DFT results

a tetragonal ZrOS(100) slab (P4/nmm, tetragonal) (19.9 Å thick film) was studied in PBEsol0, where its computed energy gap equals 2.57 eV.
As measured, WSSe (P3m1) has an optical gap of 1.9 eV (film, 1 layer, 0 K, photoluminescence). A sheet of trigonal WSSe (P-3m1, trigonal) (N = 2 layers) was studied in PW91, where its computed energy gap equals 1.35 eV.
A sheet of rhombohedral GeCr2SiTe6 (R3, rhombohedral) (1 ML) was studied in r2SCAN, where its computed energy gap equals 0.63 eV.
tetragonal Ti2CaSrO6 (I-42m, tetragonal) was studied in r2SCAN, where its computed energy gap equals 2.59 eV.
Within LDA, orthorhombic AlGa2Sb3 (Imm2, orthorhombic) (remark: doubtful: the gap is so narrow that the bands may be crossed or inverted) is found to have a computed energy gap of 0.08 eV.
an orthorhombic TlCsP2S6(100) slab (Imm2, orthorhombic) (10.6 Å thick film) was studied in PBE, where its computed energy gap equals 1.58 eV.
In the lab, PbSe0.5Te0.5 (alloy, Fm-3m) shows a band gap of 0.3 eV (300 K, optical gap). Within HSE06, rhombohedral Pb2SeTe (R-3m, rhombohedral) is found to have a computed energy gap of 0.87 eV.
a tetragonal TlRbO(100) slab (P4/nmm, tetragonal) (7.6 Å thick film) was studied in HSE06@PBE, where its computed energy gap equals 1.35 eV.
a trigonal AlIn2As3(11-20) slab (P3m1, trigonal) (4.3 Å thick film) was studied in PBE, where its computed energy gap equals 1.69 eV.
A sheet of monoclinic FePS3 (C2/m, monoclinic) (N = 2 layers) was studied in LDA, where its computed energy gap equals 0.00 eV.
an orthorhombic In3P2As(100) slab (Imm2, orthorhombic) (8.4 Å thick film) was studied in PBE0, where its computed energy gap equals 2.48 eV.
Within PBE, rhombohedral Al2PAs (R3m, rhombohedral) is found to have a computed energy gap of 1.43 eV.
A (0001) film of Ga13C2 (about 12 Å thick, with Sn for the outermost Ga) was studied in PBE+D3(BJ), where its computed energy gap equals 0.00 eV.
Within HSE06@PBE, tetragonal ZnCl2 (P42/nmc, tetragonal) is found to have a computed energy gap of 5.24 eV.
Within HSEsol, trigonal Te2MoO9 (P-3m1, trigonal) is found to have a computed energy gap of 1.67 eV.
rhombohedral Cd2AsPSe6 (R3, rhombohedral) was studied in rVV10, where its computed energy gap equals 0.76 eV.